{"formula": "manganese thorium chloride (MnTh6Cl15)", "sg": "Im-3m, #229", "xc": "HSE06 hybrid DFT", "calculated band gap [eV]": 0.0}
{"formula": "lithium rhodium oxide (Li8RhO6)", "sg": "R-3, #148", "xc": "HSE06 hybrid DFT", "calculated band gap [eV]": 1.8}
{"formula": "cesium copper manganese chloride (Cs2CuMnCl6)", "sg": "P4/nmm, #129", "xc": "HSE06 hybrid DFT", "calculated band gap [eV]": 1.6}
{"formula": "AgZnPS4", "sg": "I-4", "xc": "HSE06 hybrid DFT", "calculated band gap [eV]": 3.6, "lab value": "AgZnPS4 (Pna21): band gap = 2.76 eV (powder, optical gap)"}
{"formula": "chromium ruthenium oxide (CrRuO4)", "sg": "Cmmm, #65", "xc": "r2SCAN+U", "calculated band gap [eV]": 0.0}
{"formula": "sodium scandium technetium oxide (Na3Sc2TcO6)", "sg": "C2/m, #12", "xc": "HSE06 hybrid DFT", "calculated band gap [eV]": 2.1}
{"formula": "K2MnGeBr6", "sg": "R-3", "xc": "HSE06 hybrid DFT", "calculated band gap [eV]": 3.2}
{"formula": "Li6CrH8", "sg": "Fm-3m", "xc": "HSE06 hybrid DFT", "calculated band gap [eV]": 0.0}
{"formula": "europium zinc phosphide (Eu2ZnP2)", "sg": "Cmc21, #36", "xc": "HSE06 hybrid DFT", "calculated band gap [eV]": 0.1}
{"formula": "Na4Ba3As4", "sg": "Immm", "xc": "HSE06 hybrid DFT", "calculated band gap [eV]": 0.5}
{"formula": "In2Se", "sg": "C2/m", "xc": "HSE06 hybrid DFT", "calculated band gap [eV]": 0.0}
{"formula": "Zn2GeTe4", "sg": "I-42m, #121", "xc": "GW (G₀W₀@r2SCAN)", "calculated band gap [eV]": 1.4}
{"formula": "ordered ZnSe0.2S0.8", "sg": "I-4m2, #119", "xc": "HSE06 hybrid DFT", "calculated band gap [eV]": 3.0}
{"formula": "barium strontium zirconium oxide (BaSr2ZrO5)", "sg": "Immm, #71", "xc": "r2SCAN meta-GGA", "calculated band gap [eV]": 3.5}
{"formula": "intermetallic NiIrGaAl", "sg": "P4mm, #99", "xc": "r2SCAN meta-GGA", "calculated band gap [eV]": 0.0}
{"formula": "potassium cerium actinium telluride (K2CeAcTe4)", "sg": "P2/m, #10", "xc": "HSE06 hybrid DFT", "calculated band gap [eV]": 2.4}